DFT results

BaMg2Bi2O8 [R-3, No. 148] / evGW@r2SCAN / computed smallest direct gap: 3.326 eV
Ga3Al2P2Sb3 [R3m, No. 160] / HISS / computed smallest direct gap: 1.269 eV
Hf2CN4 [P-3m1, No. 164] / HSE06 / computed smallest direct gap: 3.837 eV / hole mass (harmonic mean over directions): 1.306 m_e
MgCdO2 [R3m, No. 160], +3.6% biaxial strain in (0001), no Poisson relaxation / rVV10 / computed smallest direct gap: 0.595 eV
CdSiO3 [R-3, No. 148] / HSE06 / computed smallest direct gap: 4.334 eV [lab value: CdSiO3 (P21/c): band gap 5.1 eV (powder, 10 K, synchrotron UV-VUV luminescence excitation edge)]
In3Al2PSb4 [R3m, No. 160], +1% isotropic strain within the (0001) plane / HSE06 / computed smallest direct gap: 0.284 eV
Na2Au2SnPbO4 [C2, No. 5], same cell size and shape as Ag2Au2SnPbO4 / HISS+SOC / computed smallest direct gap: 2.335 eV
tetragonal perovskite BaPbO3 / optPBE-vdW (remark: doubtful: the gap is so narrow that the bands may be crossed or inverted) / computed smallest direct gap: 0.076 eV
HgZn4SSe4 [I-4m2, No. 119] / r2SCAN / computed smallest direct gap: 1.133 eV
Sr5TeSe4 [I4/mmm], at 1 GPa / TM / computed smallest direct gap: 1.899 eV
CaY2SnO6 [R3, No. 146], +4.5% biaxial strain in (10-10), no Poisson relaxation / r2SCAN+rVV10 / computed smallest direct gap: 3.859 eV
Sc2Si4O11 [P-1, No. 2], same cell size and shape as Al2Si4O11 / sX-LDA / computed smallest direct gap: 5.799 eV